CeMg3 (Fm-3m): calculated and measured properties

Volume. In the lab it is 25.78 Å³/atom (diffraction). Calculations give 25.61 Å³/atom with DFT-r2SCAN.

Band gap. In the lab it is 0 eV (a metal, no gap). Calculations give 0.00 eV with DFT-r2SCAN.

Formation energy. In the lab it is -17 kcal/mol, or -0.184 eV/atom (formation enthalpy, 298 K). Calculations give -0.096 eV/atom with DFT-r2SCAN.